[PBEsol] orthorhombic LaScO3 in Pnma, #62, +1.5% axial strain in the [100] direction: volume = 13.1 Å³ per atom; vs measured: unstrained LaScO3 (Pnma): volume 13.31 Å³/atom (diffraction)
[Tersoff (force field)] Ge2Si in C2/m, #12, biaxially strained by -0.5% in the (010) plane: E(ε) − E(0) = 0.624 meV/atom, average in-plane normal stress (+ tensile, − compressive) = -0.939 GPa
[LDA] In2GaAlN4 in Pm, #6: calculated band gap Eg = 0.54 eV
[SevenNet-l3i5 (machine-learned potential)] C15 CaNi2, 1.5 GPa: volume = 15.2 Å³ per atom
[PBE] KB2C6 in Amm2, #38, +1.5% axial strain in the [010] direction: volume = 14.2 Å³ per atom
[r2SCAN] Zn2SSe in P3m1: direction-averaged hole mass mh (harmonic mean) = 0.367 m₀
[LDA] Ru in Im-3m, #229: volume = 13.6 Å³ per atom; vs measured: Ru (P63/mmc): volume 13.55 Å³/atom (diffraction)
[GFN1-xTB (tight binding)] Ti3CN2 in Immm, #71, under biaxial strain of -2.4% in the (001) plane, other dimensions fixed: E(ε) − E(0) = 20.10 meV/atom, average in-plane normal stress (+ tensile, − compressive) = -15.51 GPa
[r2SCAN] Ga5P3As2 in R3m (remark: doubtful: it includes the strain energy of another functional's geometry): enthalpy of formation = -0.49 eV per atom
[PBEsol] CaF2-type PtIn2: enthalpy of formation = -0.44 eV per atom
[PET-OMat-S+D3(BJ) (machine-learned potential)] K2NiAs2 in Cmcm, #63, biaxially strained by +1.2% in the (100) plane: volume = 25.4 Å³ per atom; vs measured: unstrained K2NiAs2 (Cmcm): volume 26.32 Å³/atom (diffraction)
[PBE+D3(BJ)] Al2NP in P-6m2: density = 2.136 g/cc, average distance from each atom to its closest neighbor = 2.080 angstrom, cell length a = 3.604 angstrom, c-axis length = 6.840 angstrom, average Al-site bond length (3 nearest neighbors) = 2.080 angstrom
[GLLB-SC] CsRbSnF6 in P3m1, #156, under biaxial strain of +2% in the (10-10) plane, other dimensions fixed: calculated Eg^dir = 9.590 eV
[PBEsol] WRu2N3 in P-6m2: electronic density of states near the Fermi level (within about 0.2 eV) = 0.716 states/eV per atom
[WC] SnSi2 in Imma, #74, [100]–[001] shear strain: +1.5%: electronic density of states near the Fermi level (within about 0.2 eV) = 0.137 states/eV per atom
[PBE] hexagonal GaN: static dielectric constant ε0 = 10.9; vs measured: static permittivity 8.9 (2H)